HSE06 gives LaBi₂FeO₆ (lanthanum bismuth iron oxide) in R3, No. 146 a computed widest band gap in the vicinity of the Fermi level of 3.196 eV, a computed gap between the highest occupied and lowest unoccupied levels of 3.196 eV and a highest spin magnetic moment among all atomic sites of 4.191 Bohr magnetons.

PET-MAD-S 1.6 (machine-learned potential) predicts that B substituting for Si (site 2 of 2) in WSiC2 in P3m1 (1 in 8) has a substitutional energy of 1.5 eV.

HSE03 gives a sheet of HfZrSe4 in P21/m (2 layers) a conduction band minimum below the vacuum level of 5.0 eV.

r²SCAN gives a nanosheet of Al₃In₂GaSe₆ (aluminum indium gallium selenide) (remark: doubtful: it includes the strain energy of another functional's geometry) a ΔE_mix vs. isostructural 2D In₅GaSe₆ and 2D Al₅GaSe₆ of -20.18 meV atom⁻¹.

rev-vdW-DF2 gives a (0 1 0)-oriented ordered Hf₀.₅Ti₀.₅O₂ surface in P2₁2₁2, No. 18 (5.1 Å thick) a conduction band minimum below the vacuum level of 4.1 eV.

PET-MAD-S 1.6 (machine-learned potential) predicts that Ge1 Si5 W3 in Imm2, No. 44 has a Voigt–Reuss–Hill shear modulus of 167.4 GPa and a polycrystalline Young's modulus (Hill) of 391.4 GPa.

GGA-PBEsol gives a (1 1 0)-oriented intermetallic Fe₃MnPtNi surface in P4mm, No. 99 (5.4 Å thick) an electronic DOS in a window of about ±0.2 eV centered on the Fermi energy of 1.182 states/eV per atom, a spin polarisation near the Fermi level of -47.10 % and a highest spin magnetic moment among all atomic sites of 3.671 Bohr magnetons.

PBE0 gives B1 N1 in P6̄m2, No. 187 a computed widest band gap in the vicinity of the Fermi level of 6.418 eV and a computed gap between the highest occupied and lowest unoccupied levels of 6.418 eV. As measured, it has an optical gap of 6.04 eV (deep-UV cryogenic micro-photoluminescence of the exciton).

GGA-PBEsol gives a (1 1 0)-oriented Zn₂SiO₄ phase II surface (7.5 Å thick) a valence band maximum below the vacuum level of 7.7 eV.

GGA-PBE predicts that ordered In₀.₇₅Ga₀.₂₅Te in I4̄2m, No. 121 has a formation energy of -0.3 eV per atom.

GGA-PBEsol predicts that the (0 1 0) surface of TiMoSi₂ (titanium molybdenum silicide) in P6̄m2, No. 187 (7.3 Å thick) has a WF of 3.8 eV.

GGA-PBEsol predicts that ordered Si₀.₃₇₅Ge₀.₆₂₅ in P4̄3m, No. 215 has a Voigt–Reuss–Hill shear modulus of 54.20 GPa, a polycrystalline Young's modulus (Hill) of 132.1 GPa, a Poisson's ratio (Voigt–Reuss–Hill average) of 0.219, a theoretical Vickers hardness (H_v, empirical model) of 8.184 GPa, a longitudinal wave speed c_L in a polycrystal of 5.948 km s⁻¹ and a polycrystalline transverse sound velocity of 3.568 km s⁻¹.

HSE06 gives a nanosheet of Sb2 Se2 Te1 in R3m, No. 160 (layer number N = 1) a computed min. direct gap of 1.312 eV.

GGA-PBEsol predicts that a (101̄0)-oriented ordered Hf₀.₅Zr₀.₅C surface in R3̄m, No. 166 (5.7 Å thick) has an electronic DOS in a window of about ±0.2 eV centered on the Fermi energy of 0.640 states/eV per atom.

MACE-MPA-0 (machine-learned potential) predicts that a (1 0 0)-oriented C38-type MnAlGe surface (9.7 Å thick) has a surface energy σ of 1.4 J m⁻².

r²SCAN gives intermetallic RuNi₂Al₃ in P2/m, No. 10 a unit cell dimension a of 4.033 Å, a lattice parameter b of 3.018 Å, a c of 6.379 Å, a theoretical density of 6.749 g/cm3, an average nearest-neighbor distance ⟨d_NN⟩ of 2.482 Å and an average distance d_avg from Ni to the 14 nearest atoms of 2.678 Å.

r2SCAN+rVV10 gives a neutral silicon self-interstitial in C3 Si5 in P4̄3m, No. 215 (32-atom simulation cell, C-rich chemical potentials) (remark: doubtful: it includes the strain energy of another functional's geometry) an E_form of 3.0 eV.

revPBE predicts that a thin film exposing the (110) face of intermetallic Ti₂HgSn (~7 Å slab cut parallel to the {101} planes of the tetragonal parent structure) has a computed band-gap energy of 0.0 eV.

r²SCAN gives a neutral Si-on-Ge antisite (site 2 of 2) in GeSi2C2Sn in P3m1 (36-atom cell, from the pure elements) an E_form of -0.2 eV.

PBE+D3(BJ) predicts that a nanosheet of 1T-SnSe₂ in P3̄m1, No. 164 (4-layer-thick film) has a computed band-gap energy of 0.6 eV. When bulk SnSe2 (1T layered hexagonal (trigonal), P-3m1) is measured, the band gap is 1.0 eV (optical absorption).

r²SCAN gives Mg3Zn2O5 in Immm a cell volume per atom of 9 A^3/atom.

GGA-PBEsol gives the (112̄0) surface of CuNbO₃ (copper niobium oxide) in R3̄c, No. 167 (10.3 Å thick) an average nearest-neighbor distance ⟨d_NN⟩ of 1.879 Å, a vertical distance between the film's topmost and bottommost nuclei of 10.25 Å and a separation of the closest pair of atoms of 1.786 Å.

PBE0@PBE predicts that a (1 1 0)-oriented zinc-blende AlP surface (9.7 Å thick) has a conduction band minimum below the vacuum level of 4.2 eV.

RPBE gives a nanosheet of VCl₃ (vanadium chloride) a highest Γ-point phonon frequency of the simulation cell of 344.6 1/cm and a highest spin magnetic moment among all atomic sites of 1.998 Bohr magnetons.